Calculated properties

Measurements on Zr2Ga (I4/mcm) find a formation enthalpy of -160.2 kJ/mol, or -0.5535 eV/atom (powder, high-temperature direct synthesis calorimetry). Calculations on Zr2Ga [I4/mcm] with GGA-PBEsol yield a formation energy from the elements of -0.51 eV atom⁻¹.
With GGA-PBEsol, we obtain for Pb3CdSnS5 [R3m, #160] (+1% strain along [0001], no Poisson relaxation) a ΔE vs. the undeformed cell of 0.683 meV atom⁻¹ and an axial stress under uniaxial loading (tensile positive) of 0.908 GPa.
With OFR2, we obtain for La2AuZnSi2 [P-6m2] a DOS within ~0.2 eV of E_F of 0.798 states/eV per atom.
Calculations on IrAg2Cu3 [P2/m, #10] with GGA-PBEsol yield a softest optical mode frequency at q = 0 (negative if unstable) of 59.15 cm^-1.
With B1WC, we obtain for GaAlN2 [R-3m, #166] (under uniaxial strain of +2.25% in the [0001] direction) a calculated minimum vertical band gap of 3.617 eV.
With GGA-PBEsol, we obtain for Sc2PtAg [P4/mmm, #123] a ρ_0λ along c of 8.889 10⁻¹⁶ Ω m².
Calculations on TaMoSi [Ima2, #46] with GGA-PBEsol yield an atomic volume of 15.0 A^3/atom.
With GGA-PBEsol, we obtain for Sc2Mg [Cmcm, #63] a softest optical mode frequency at q = 0 (negative if unstable) of 90.20 cm^-1.
Calculations on HfSn2Se6 [R-3] (+3.6% uniaxial strain along [11-20]) with rVV10 yield an atomic volume of 27.2 A^3/atom.
Calculations on Rb2TaNbO6 [Imm2, #44] (keeping the K2TaNbO6 lattice) with r²SCAN yield an average nearest-neighbor distance of 2.100 Å and an average distance from the Rb site to its 12 nearest neighbors of 2.832 Å.
Calculations on CuAgIn2S2Se2 [P1, #1] with PET-OMAD-S (machine-learned potential) yield a Voigt–Reuss–Hill shear modulus of 17.18 GPa, a VRH Young's modulus of 47.03 GPa, a Γ-point frequency of the computational cell's topmost phonon branch of 299.7 cm^-1, a mixing energy relative to AgInSSe and CuInSSe in the Cc structure of 3.870 meV atom⁻¹, a ν (Hill average) of 0.368 and a polycrystalline P-wave velocity of 3.901 km/s.
Calculations on SrSnV2O8 [P-3m1, #164] with GGA-PBEsol yield a bulk modulus of 76 GPa.
With GGA-PBEsol, we obtain for Cu2Al3 [P-3m1] (+2% uniaxial strain along [11-20]) an atomic volume of 14.6 A^3/atom.
Calculations on Cs4Sn3PbSb4 [P3m1, #156] (biaxial ε_∥ = -1.6%, (10-10) plane) with SevenNet-0 (machine-learned potential) yield an atomic volume of 42.6 A^3/atom.
Calculations on BaCd3Se4 [P63/mmc, #194] with HSE yield a mass density of 6.381 g/cm3, an average nearest-neighbor distance of 2.910 Å, an a-axis length of 4.171 Å, a c-axis length of 27.30 Å and an average distance from the Cd site to its 6 nearest neighbors of 2.877 Å.
Calculations on TaVMoRu [P4mm, #99] (biaxial ε_∥ = +0.5%, (100) plane) with r²SCAN (remark: without LO-TO splitting) yield a highest optical phonon frequency at Γ of 308 cm^-1.
With GGA-PBEsol, we obtain for TiSiC2 [P-4m2] (+1.6% uniaxial strain along [100]) (remark: without LO-TO splitting) a highest optical phonon frequency at Γ of 750 cm^-1.
With r²SCAN, we obtain for Ti2Ta3 [C2/m, #12] an average distance from the Ti site to its 8 nearest neighbors of 2.860 Å.
With GGA-PBEsol, we obtain for HfZrNb2Ge2 [I4mm, #107] a bulk modulus of 160 GPa.
With HSE, we obtain for HfZrMoIr [F-43m] a stiffness matrix element C44 of 74.69 GPa, a ν (Hill average) of 0.296, a polycrystalline P-wave velocity of 4.957 km/s, a S-wave velocity of the polycrystalline material of 2.670 km/s and an elastic Debye temperature θ_D of 341.5 K.
With r²SCAN, we obtain for RuPdInGa [Pmmm, #47] an atomic volume of 15.4 A^3/atom.
Calculations on LaGa6 [P4/mmm, #123] with DFT-LDA (remark: doubtful: it includes the strain energy of another functional's geometry) yield a formation energy from the elements of -0.37 eV atom⁻¹.
Calculations on Cd5OSe4 [I-4m2, #119] (keeping the Cd5OS4 lattice) with r²SCAN yield an average nearest-neighbor distance of 2.444 Å and an average distance from the Se site to its 4 nearest neighbors of 2.560 Å.
With GGA-PBEsol, we obtain for Pd3PtSi2 [I-42d, #122] a S-wave velocity of the polycrystalline material of 2.317 km/s and an elastic Debye temperature θ_D of 314.4 K.
Calculations on Be4Se3O [Amm2, #38] with r²SCAN yield a calculated minimum vertical band gap of 1.426 eV.
With r²SCAN, we obtain for InAl2P2Sb [I-4m2, #119] a softest optical mode frequency at q = 0 (negative if unstable) of 74.94 cm^-1, an average κ_L at 300 K of 30.94 W m-1 K-1, a basal-plane (⊥ c) lattice thermal conductivity at T = 300 K of 35.86 W m-1 K-1 and a lattice thermal conductivity (κ_xx + κ_yy + κ_zz)/3 at 300 K with one isotope per element of 31.35 W m-1 K-1.
With PET-OMat-S (machine-learned potential), we obtain for MgRuZn [Imma, #74] (remark: without LO-TO splitting) a highest optical phonon frequency at Γ of 313 cm^-1.
With r²SCAN, we obtain for La3CuSnSe7 [P63, #173] (biaxial ε_∥ = -2.4%, (0001) plane) (remark: without LO-TO splitting) a highest optical phonon frequency at Γ of 248 cm^-1.
Calculations on LiScTe2 [R-3m, #166] with PET-MAD-S 1.6 (machine-learned potential) yield a Voigt–Reuss–Hill shear modulus of 22.08 GPa, a VRH Young's modulus of 55.59 GPa, a stiffness matrix element C11 of 78.09 GPa, a stiffness matrix element C12 of 22.86 GPa, a stiffness matrix element C13 of 22.08 GPa and a stiffness matrix element C33 of 58.75 GPa.
With DFT-LDA, we obtain for Zr4Si2CN [P-3m1] (-1.5% biaxial strain in the (0001) plane) a DOS within ~0.2 eV of E_F of 0.331 states/eV per atom, a ΔE vs. the undeformed cell of 6.015 meV atom⁻¹ and an average in-plane normal stress (+ tensile, − compressive) of -4.367 GPa.
Calculations on CaNi2GaSi [I4mm, #107] with HSE yield an atomic volume of 16.1 A^3/atom.
With PET-MAD-S 1.6 (machine-learned potential), we obtain for GaAl2PAs2 [I-4m2, #119] a bulk modulus of 70 GPa.